Simulation summary

Crystal & Space group & System & Functional & Remark & Result & measured \\
\hline
C$_{16}$H$_{22}$O$_8$ & P-1, No. 2 & at 2 GPa & r2SCAN+D3(BJ) & - & unit cell dimension c 8.860 Å; crystal density 1.525 g/cc; nearest-neighbor distance averaged over all atoms 1.141 Å; d$_{min}$(O–first shell) 1.210 Å; longest O–neighbour distance in the first coordination sphere 1.455 Å; relative volume variation -10.17 % & C16H22O8 (P-1): a = 7.752, b = 9.354, c = 6.814 Å (293 K, X-ray diffraction, on the paper's own axes) \\
CuAlS$_2$ & Pmn2$_1$, No. 31 & - & r2SCAN & doubtful: two programs disagree under PBEsol & RI at 193 nm 2.951; extinction coefficient k at 193 nm 1.458 & CuAlS2 (chalcopyrite, I-42d): refractive index = 2.4 \\
NbMoAl$_6$ & P4/mmm, No. 123 & -3% uniaxial strain along [001] & r2SCAN & - & average lateral strain 0.684 % & - \\
Sr$_2$Pd$_3$CuBi$_4$ & P-4m2, No. 115 & - & r2SCAN & - & volume per atom 25 Å3/atom & - \\
Ca2CoWO6 & P2_1/c & magnetic ordering: ferromagnetic & r2SCAN & - & largest local magnetic moment (spin contribution) 2.686 μB & - \\
Sc$_6$TeO$_{12}$ & R-3, No. 148 & - & SOGGA11-X & - & computed band gap E$_g$ 7.8 eV & - \\
TaVS$_4$ & C2/m, No. 12 & - & HSEsol & - & largest local magnetic moment (spin contribution) 1.528 μB & - \\
MgHfF$_6$ & P-31c, No. 163 & - & r2SCAN & doubtful: two programs disagree under PBEsol & enthalpy of formation -4.0 eV/atom & - \\
Sn$_5$C$_4$O & R-3m, No. 166 & - & SevenNet-l3i5 (machine-learned potential) & - & enthalpy of formation 0.9 eV/atom & - \\
KAlSe$_2$ & I-42d, No. 122 & - & GLLB-SC & - & computed smallest direct gap 5.152 eV & - \\
C$_7$H$_3$F$_2$As & P2$_1$/m, No. 11 & - & r2SCAN+D3(BJ) & - & crystal density 1.923 g/cc; nearest-neighbor distance averaged over all atoms 1.256 Å; a 3.867 Å; b lattice parameter 7.632 Å; unit cell dimension c 11.71 Å; average distance from the As site to the atoms in its nearest-neighbour shell 1.658 Å & - \\
CuO & P4$_2$/mmc, No. 131 & - & r2SCAN-L & - & computed band gap E$_g$ 0.0 eV & - \\
In$_4$N$_2$AsSb & Pmm2, No. 25 & - & M06-SX & - & density of electronic states g(E) within roughly 0.2 eV on either side of the Fermi level 0.088 states/eV per atom & - \\
As$_3$Se$_2$S$_2$ & C2/m, No. 12 & - & r2SCAN & - & mean bond length between the As site and its 6 nearest neighbours 2.734 Å & - \\
Cu3VSSe3 & R3m & - & BLYP & - & computed band gap E$_g$ 0.8 eV & - \\
In$_6$TaVO$_8$ & Pmm2, No. 25 & -1.6% biaxial strain in the (001) plane & PBEsol & doubtful: the cell isn't fully relaxed & ΔE vs. the undeformed cell 1.960 meV/atom; mean in-plane normal stress in the tension-positive convention -1.031 GPa & - \\
Mn$_3$AlTe$_6$ & Pm, No. 6 & at 3 GPa & PBEsol & - & longest Te–neighbour distance in the first coordination sphere 2.821 Å; relative volume variation -7.834 % & - \\
Li$_5$SbO$_5$ & C2/m, No. 12 & - & LDA & - & enthalpy of formation -2.1 eV/atom & - \\
PbHfO$_3$ & Amm2, No. 38 & on the lattice of PbTiO3 & HSE06 & - & computed smallest direct gap 3.768 eV & unstrained PbHfO3 (perovskite, Pbam): band gap = 3.4 eV (optical measurement) \\
TiNi$_3$Ge$_2$ & P6$_3$/mmc, No. 194 & - & r2SCAN & - & volume per atom 13 Å3/atom & - \\
Pt$_3$PdFe$_4$ & P4mm, No. 99 & - & HSE06 & - & density of electronic states g(E) within roughly 0.2 eV on either side of the Fermi level 0.395 states/eV per atom; spin polarization ratio near the Fermi energy -45.80 %; largest local magnetic moment (spin contribution) 3.481 μB & - \\
CsCuC$_2$ & P4/mmm, No. 123 & on the lattice of RbCuC2 & r2SCAN & - & 50th-percentile optical transition energy 4.629 eV & - \\
Cu3In2Sb & P4/mmm & - & r2SCAN & - & density of electronic states g(E) within roughly 0.2 eV on either side of the Fermi level 0.343 states/eV per atom & - \\
AuNCO & Cmcm, No. 63 & - & rVV10 & doubtful & orientationally averaged effective hole mass (harmonic average) 0.515 m₀ & - \\
ZrV$_3$Se$_8$ & R-3m, No. 166 & - & r2SCAN+rVV10 & - & volume per atom 22 Å3/atom & - \\
O3-NaCoO$_2$ & R-3m, No. 166 & - & r2SCAN & - & volume per atom 9 Å3/atom & - \\
Li10SiP2Se12 & P42mc & +0.5% uniaxial strain along [100] & PBEsol & - & ΔE vs. the undeformed cell 0.046 meV/atom; tension-positive uniaxial stress 0.136 GPa & - \\
Mg$_4$RhPd$_2$Ag & R-3m, No. 166 & on the lattice of Mg4RhNi2Ag & SCAN+rVV10 & - & density of electronic states g(E) within roughly 0.2 eV on either side of the Fermi level 0.405 states/eV per atom & - \\
SmLiO$_2$ & R-3m, No. 166 & - & PBEsol & - & enthalpy of formation -2.6 eV/atom & - \\
Sr$_2$NiTaO$_6$ & Fm-3m, No. 225 & spins alternating (001) planes & r2SCAN & - & volume per atom 12 Å3/atom & - \\
Zn$_3$Mg$_3$Se$_2$Te$_4$ & Cm, No. 8 & - & PBEsol & - & crystal density 4.570 g/cc; nearest-neighbor distance averaged over all atoms 2.572 Å; a 16.21 Å; b lattice parameter 4.287 Å; unit cell dimension c 10.17 Å; β (conventional cell) 105.6 degrees & - \\
Ba4O3 & R-3m & - & PBEsol & - & enthalpy of formation -2.2 eV/atom & - \\